First-principles data

formula & space group & system & method & remark & result & expt. \\
\hline
beta-SnTe & - & (001) in-plane biaxial strain of +2% & PBE & - & strain energy 8.986 meV per atom; ⟨σ$_∥$⟩ (tension positive) 2.030 GPa & - \\
NiAl$_2$ & I4/mmm & shear strain of +2.25% between the [001] and [100] directions & PW91 & - & lowest ω$_{opt}$(Γ) (< 0 if imaginary) 202.0 cm-1 & - \\
K$_2$SnGeCl$_6$ & P4/mmm & P = 6 GPa & PBEsol & - & computed band gap E$_g$ 0.00 eV & - \\
Pb$_2$SnSe$_3$ & P$\bar{3}$m1 & - & PBEsol & - & cell volume per atom 27.6 Å^3/atom & - \\
GeSi$_2$N$_4$ & Pm & ε_[010] = +1.5%, uniaxial & PBE & - & strain energy 3.294 meV per atom; uniaxial stress (tension positive) 6.327 GPa & - \\
Na$_6$LiAgS$_4$ & C2/m & (010) in-plane biaxial strain of -1% & PBEsol & - & cell volume per atom 22.5 Å^3/atom & - \\
HgZnTe$_2$ & P3m1 & - & SevenNet-l3i5 (machine-learned potential) & without LO-TO splitting & highest phonon wavenumber at q = 0 (without LO–TO splitting) 149 cm-1 & - \\
SnS & Pnma & ε_[001] = +2%, uniaxial & PBEsol & without LO-TO splitting & highest phonon wavenumber at q = 0 (without LO–TO splitting) 275 cm-1 & - \\
HfPbSi$_2$N$_4$O$_2$ & P1 & - & GW (G₀W₀@PBEsol) & - & computed band gap E$_g$ 2.47 eV & - \\
FeSe & - & free-standing 2D crystal, strained +1.5% along both in-plane axes & PW91+SOC & doubtful & D(E) averaged from about 0.2 eV below to about 0.2 eV above E$_F$ 0.659 states/eV per atom & - \\
Pb$_2$HfSnO$_6$ & Pmm2 & - & SevenNet-0 (machine-learned potential) & - & cell volume per atom 14.4 Å^3/atom & - \\
LuPt2Si2 & I4/mmm & - & r2SCAN & - & E$_f$ -1.03 eV per atom & - \\
MnCoNi$_6$ & P4/mmm & ε_[001] = -1.5%, uniaxial & optB86b-vdW & - & D(E) averaged from about 0.2 eV below to about 0.2 eV above E$_F$ 1.207 states/eV per atom; DOS spin polarization near E$_F$ -64.71 %; largest on-site spin moment 3.323 Bohr magnetons & - \\
Ga$_2$NSb & R3m & - & r2SCAN & doubtful & mean carrier speed at the Fermi energy 5.519 10⁵ m/s & - \\
Mo$_4$SSe$_3$Te$_4$ & P3m1 & (0001) in-plane biaxial strain of +1.6% & PET-OMat-S+D3(BJ) (machine-learned potential) & - & strain energy 6.306 meV per atom; ⟨σ$_∥$⟩ (tension positive) 2.802 GPa & - \\
BiTaO4 & I41/a & - & PBEsol & - & total energy with respect to the Cmmm structure -106.7 meV per atom & - \\
ZrSi$_7$C$_8$ & P3m1 & - & SevenNet-l3i5 (machine-learned potential) & - & lowest ω$_{opt}$(Γ) (< 0 if imaginary) 40.01 cm-1 & - \\
Al$_4$TeSe$_2$S & P3m1 & (0001) in-plane biaxial strain of +0.75% & PBE+D2 & - & computed minimum direct band gap 1.346 eV & - \\
PbSn$_4$Se$_5$ & I4/mmm & - & PET-OMAD-S (machine-learned potential) & - & Voigt–Reuss–Hill shear modulus 21.96 GPa; Hill-averaged Young's modulus 57.47 GPa; elastic stiffness coefficient c$_{11}$ 79.83 GPa; elastic stiffness coefficient c$_{12}$ 60.10 GPa; elastic stiffness coefficient c$_{13}$ 10.20 GPa; elastic stiffness coefficient c$_{33}$ 129.5 GPa & - \\
TaSi$_3$C$_2$Ge$_2$ & Cm & - & GFN1-xTB (tight binding) & - & computed band gap E$_g$ 0.00 eV & - \\
TiNbCl6 & Fm-3m & - & SevenNet-0 (machine-learned potential) & - & E$_f$ -1.25 eV per atom & - \\
wurtzite SiGe & P63mc & - & LDA & - & bulk elastic modulus 86 GPa & - \\
GaS & R-3m & +2.4% biaxial strain in the (0001) plane & PBE+D3(BJ) & - & cell volume per atom 22.5 Å^3/atom & unstrained GaS (P63/mmc): volume 21.57 Å³/atom (diffraction) \\
PdCs2I2F4 & C2/m & - & HSE06@PBE & - & computed band gap E$_g$ 1.34 eV & - \\
MgCNi$_3$ & Pm$\bar{3}$m & - & AM05 & - & D(E) averaged from about 0.2 eV below to about 0.2 eV above E$_F$ 0.894 states/eV per atom & - \\
Zn7Se2Te5 & R3m & -0.8% biaxial strain in the (0001) plane & PET-OMat-S (machine-learned potential) & - & cell volume per atom 27.5 Å^3/atom & - \\
Ge$_2$SbGaTe$_5$ & P3m1 & - & LDA & - & E$_f$ -0.12 eV per atom & - \\
HfZrCrN$_3$ & P3m1 & - & PBEsol & not the ground state & E$_f$ -1.49 eV per atom & - \\
GeSi$_{11}$ & C2 & - & r2SCAN+rVV10 & - & direction-averaged hole mass m$_h$ (harmonic mean) 0.212 mₑ & - \\
Ta & Im$\bar{3}$m & - & PW91 & - & bulk elastic modulus 197 GPa & bulk modulus 194 GPa (isothermal, pressure derivative fixed from ultrasonics, diamond anvil cell XRD) \\
L21 TiFe$_2$Sn & - & (001) in-plane biaxial strain of -1.5% & LDA & without LO-TO splitting & highest phonon wavenumber at q = 0 (without LO–TO splitting) 298 cm-1 & - \\
α2-Ti$_3$Ga & - & - & PBEsol & - & lowest ω$_{opt}$(Γ) (< 0 if imaginary) 135.0 cm-1 & - \\